Calculated properties

Crystal	Space group	Theory	Result	measured
BiSb3SeTe5	Cm	PBE+D3(BJ)	heat of formation -0.13 eV per atom	-
η′-Cu$_{6}$Sn$_{5}$	-	PBEsol	a-axis length 10.89 Å; b-axis length 7.261 Å; c-axis lattice parameter 9.791 Å; ρ 8.461 g/cm3; mean nearest-neighbour (NN) spacing 2.580 Å; lattice parameter β (conventional cell) 98.86 degrees	a = 11.022, b = 7.282, c = 9.827 Å (on the paper's own axes); Cu6Sn5 (phase not stated): density = 8.28 g/cm³ (298 K)